Computed values

DFT-HSE06 gives Rb$_{4}$Si$_{5}$O$_{12}$ (P-4) a calculated least direct gap of 6.04 eV.
DFT-HSE06 predicts that Mg3Si4H4Br6 (P-3m1) has a calculated least direct gap of 3.17 eV and a calculated band gap with spin-orbit coupling of 2.88 eV.
DFT-HSE06 gives HgZn$_{3}$Se$_{2}$S$_{2}$ (C2) a calculated least direct gap of 1.97 eV and a calculated band gap with spin-orbit coupling of 1.90 eV.
DFT-HSE06 predicts that ZnGaAlO$_{4}$ (Imma) has a calculated least direct gap of 5.18 eV and a calculated band gap with spin-orbit coupling of 5.10 eV.
DFT-HSE06 predicts that K3TaSe4 (Ama2) has a calculated least direct gap of 3.20 eV and a calculated band gap with spin-orbit coupling of 2.98 eV.
r2SCAN+rVV10 gives Sb$_{2}$SeS$_{2}$ (P2$_{1}$/m) a calculated least direct gap of 1.51 eV. As measured, Sb2SeS2 (alloy, Pnma) has a band gap of 1.42 eV (film, optical transmission).
DFT-HSE06 predicts that Cu2HgSnSeS3 (Cm) has a calculated least direct gap of 0.62 eV and a calculated band gap with spin-orbit coupling of 0.61 eV.
DFT-HSE06 gives BaY$_{2}$Te$_{4}$ (Pnma) a calculated least direct gap of 1.41 eV and a calculated band gap with spin-orbit coupling of 1.17 eV.
DFT-HSE06 gives Ag$_{2}$Au$_{4}$Ga$_{3}$Al$_{3}$O$_{12}$ (C2/m) a calculated least direct gap of 1.90 eV, a calculated band gap with spin-orbit coupling of 1.78 eV, a density of 8.89 g/cm³ and an energy above competing phases of 16 meV/atom.
DFT-HSE06 gives LaLuTiO$_{5}$ (Pnma) a calculated least direct gap of 5.22 eV, a density of 6.51 g/cm³ and an energy above competing phases of 22 meV/atom.
DFT-HSE06 predicts that Ga$_{3}$Mo$_{2}$S$_{7}$ (P-6) has a calculated least direct gap of 2.29 eV.
DFT-HSE06 predicts that chalcopyrite BeSiAs$_{2}$ has a calculated least direct gap of 1.66 eV and a calculated band gap with spin-orbit coupling of 1.56 eV.